Task: estimate the DFT (r2SCAN) result for Ta₄C₂PS in P6̄m2, no. 187.
Answer: density 12.41 g/cm3, avg. NN distance rNN 2.298 angstrom, lattice parameter a 3.305 angstrom, c-axis lattice parameter 11.47 angstrom and average of the 3 shortest interatomic distances from the Ta site 2.206 angstrom

Task: estimate the hybrid DFT (HSE06) result for CsNa₂BN₂ in I4/mmm, no. 139.
Answer: density 3.598 g/cm3, avg. NN distance rNN 2.042 angstrom, lattice parameter a 4.495 angstrom, c-axis lattice parameter 9.944 angstrom and average of the 20 shortest interatomic distances from the Cs site 3.357 angstrom

Task: estimate the DFT (r2SCAN) result for ordered Zn₀.₂Hg₀.₈S₀.₈Te₀.₂ in I4̄, no. 82.
Answer: density 7.145 g/cm3, avg. NN distance rNN 2.480 angstrom, lattice parameter a 9.371 angstrom, c-axis lattice parameter 5.947 angstrom and average of the 4 shortest interatomic distances from the Hg site 2.637 angstrom

Q: What does DFT (r2SCAN) give for ordered Zn₀.₅Cd₀.₅Te in P4̄m2, no. 115 ((3+3) SL)?
A: The density is 5.654 g/cm3, the avg. NN distance rNN is 2.732 angstrom, the lattice parameter a is 4.464 angstrom, the c-axis lattice parameter is 19.15 angstrom, the mean separation ⟨d⟩ between cadmium and its 4 closest neighbors is 2.818 angstrom and the mean separation ⟨d⟩ between zinc and its 4 closest neighbors is 2.673 angstrom.

Task: estimate the hybrid DFT (HSE06) result for Pb₃Sn₂S₅ in R3̄m, no. 166.
Answer: density 6.570 g/cm3, avg. NN distance rNN 2.946 angstrom, lattice parameter a 4.177 angstrom, c-axis lattice parameter 51.16 angstrom and average of the 6 shortest interatomic distances from the S site 2.954 angstrom

Task: estimate the rVV10 result for TiSeTe in P3̄m1, no. 164.
Answer: density 5.506 g/cm3, avg. NN distance rNN 2.651 angstrom, lattice parameter a 3.693 angstrom, c-axis lattice parameter 12.99 angstrom and average of the 6 shortest interatomic distances from the Ti site 2.694 angstrom
Measurements on TiSeTe (CdI2 type, P-3m1) find a density of 5.79 g/cm³ (X-ray diffraction).

Task: estimate the DFT (r2SCAN) result for TiCuAl₂ in P4mm, no. 99.
Answer: density 4.672 g/cm3, avg. NN distance rNN 2.611 angstrom, lattice parameter a 2.962 angstrom, c-axis lattice parameter 6.699 angstrom and average of the 12 shortest interatomic distances from the Cu site 2.728 angstrom

Q: What does DFT (r2SCAN) give for BaCaLa2Au in P4/mmm?
A: The density is 5.122 g/cm3, the avg. NN distance rNN is 3.224 angstrom, the lattice parameter a is 5.964 angstrom, the c-axis lattice parameter is 5.944 angstrom and the average of the 6 shortest interatomic distances from the Au site is 2.979 angstrom.

Q: What does DFT (PBEsol) give for InGaNBi in Pm?
A: The density is 7.966 g/cm3, the avg. NN distance rNN is 2.240 angstrom, the lattice parameter a is 5.732 angstrom, the unit-cell edge length b is 3.306 angstrom, the c-axis lattice parameter is 9.119 angstrom and the angle β between the conventional lattice vectors a and c is 100.6 °.

Task: estimate the DFT (r2SCAN) result for Fr₂Ag₂TiTe₄ in C222, no. 21.
Answer: density 6.005 g/cm3, avg. NN distance rNN 2.969 angstrom, lattice parameter a 6.608 angstrom, unit-cell edge length b 15.50 angstrom, c-axis lattice parameter 6.588 angstrom and mean separation ⟨d⟩ between silver and its 4 closest neighbors 2.811 angstrom

Task: estimate the DFT (r2SCAN) result for YAlWSe₆ in P312, no. 149.
Answer: density 5.782 g/cm3, avg. NN distance rNN 2.552 angstrom, lattice parameter a 6.538 angstrom, c-axis lattice parameter 6.001 angstrom and average of the 2 shortest interatomic distances from the Se site 2.521 angstrom

Q: What does r2SCAN+D3(BJ) give for BiSb₃Se₄Te₂ in Cm, no. 8?
A: The density is 6.464 g/cm3, the avg. NN distance rNN is 2.885 angstrom, the lattice parameter a is 19.97 angstrom, the unit-cell edge length b is 4.136 angstrom, the c-axis lattice parameter is 7.177 angstrom and the angle β between the conventional lattice vectors a and c is 96.88 °.

Task: estimate the hybrid DFT (HSE06) result for CsAg₂I₃ in Immm, no. 71.
Answer: density 5.079 g/cm3, avg. NN distance rNN 3.052 angstrom, lattice parameter a 4.922 angstrom, unit-cell edge length b 6.486 angstrom, c-axis lattice parameter 14.94 angstrom and average distance from the I site to its first coordination shell 3.022 angstrom

Q: What does DFT (r2SCAN) give for SrNi₂As₂ in I4/mmm, no. 139?
A: The density is 6.488 g/cm3, the avg. NN distance rNN is 2.532 angstrom, the lattice parameter a is 4.088 angstrom, the c-axis lattice parameter is 10.87 angstrom and the average of the 4 shortest interatomic distances from the Ni site is 2.342 angstrom.
In experiments on it, a = 4.137, c = 10.188 Å (ThCr2Si2-type tetragonal, single crystal, 124 K, single-crystal x-ray diffraction).

Task: estimate the DFT (r2SCAN) result for SrAgLiSi2 in I-4m2.
Answer: density 4.268 g/cm3, avg. NN distance rNN 2.638 angstrom, lattice parameter a 4.349 angstrom, c-axis lattice parameter 10.64 angstrom and average of the 4 shortest interatomic distances from the Li site 2.645 angstrom

Task: estimate the rVV10 result for TeOF₂ in P1, no. 1.
Answer: density 4.782 g/cm3, avg. NN distance rNN 1.913 angstrom, lattice parameter a 3.622 angstrom, unit-cell edge length b 4.551 angstrom, c-axis lattice parameter 4.745 angstrom and average of the 3 shortest interatomic distances from the Te site 1.936 angstrom

Q: What does DFT (r2SCAN) give for CsYHgSe₃ in Cmcm, no. 63?
A: The density is 5.715 g/cm3, the avg. NN distance rNN is 2.852 angstrom, the lattice parameter a is 4.271 angstrom, the unit-cell edge length b is 16.14 angstrom, the c-axis lattice parameter is 11.12 angstrom and the average of the 4 shortest interatomic distances from the Hg site is 2.671 angstrom.
Measurements on it find a density of 5.954 g/cm³ (orthorhombic, single crystal, 153 K, calculated from X-ray cell) and a = 4.223, b = 15.839, c = 10.997 Å (153 K, diffraction, on the paper's own axes).

Task: estimate the DFT (r2SCAN) result for CaScCo₂Pb₂ in P3̄m1, no. 164.
Answer: density 8.155 g/cm3, avg. NN distance rNN 2.728 angstrom, lattice parameter a 4.398 angstrom, c-axis lattice parameter 7.504 angstrom and average of the 7 shortest interatomic distances from the Co site 2.678 angstrom

Task: estimate the DFT (r2SCAN) result for NbCu₄ in I4/m, no. 87.
Answer: density 8.985 g/cm3, avg. NN distance rNN 2.474 angstrom, lattice parameter a 5.682 angstrom, c-axis lattice parameter 3.974 angstrom and average of the 12 shortest interatomic distances from the Nb site 2.652 angstrom

Task: estimate the DFT (r2SCAN) result for Li₂Ba₂ZrSeS₄ in C2/m, no. 12.
Answer: density 3.981 g/cm3, avg. NN distance rNN 2.601 angstrom, lattice parameter a 13.76 angstrom, unit-cell edge length b 4.040 angstrom, c-axis lattice parameter 10.01 angstrom and angle β between the conventional lattice vectors a and c 118.3 °

Q: What does DFT (r2SCAN) give for NaRhTe₂ in R3m, no. 160?
A: The density is 6.167 g/cm3, the avg. NN distance rNN is 2.824 angstrom, the lattice parameter a is 4.040 angstrom, the c-axis lattice parameter is 21.78 angstrom and the average of the 3 shortest interatomic distances from the Te site is 2.688 angstrom.

Task: estimate the DFT (PBEsol) result for Zr₃Cd₃Cu₂ in P6̄2m, no. 189.
Answer: density 8.256 g/cm3, avg. NN distance rNN 2.807 angstrom, lattice parameter a 7.514 angstrom, c-axis lattice parameter 3.035 angstrom and average of the 10 shortest interatomic distances from the Cd site 3.032 angstrom

Task: estimate the DFT (r2SCAN) result for BaCa₃ZnAg in Imm2, no. 44.
Answer: density 3.574 g/cm3, avg. NN distance rNN 3.228 angstrom, lattice parameter a 5.401 angstrom, unit-cell edge length b 5.403 angstrom, c-axis lattice parameter 27.44 angstrom and mean separation ⟨d⟩ between zinc and its 8 closest neighbors 3.263 angstrom

Q: What does DFT (r2SCAN) give for Co₂GaGe in Fm3̄m, no. 225 (+4.5% biaxial strain parallel to (001))?
A: The density is 8.734 g/cm3, the avg. NN distance rNN is 2.527 angstrom, the shortest Co–X distance (X in the first shell) is 2.527 angstrom, the longest Co bond length in the first coordination shell is 2.527 angstrom and the perpendicular strain ε⊥ along the (001) normal is -3.900 %.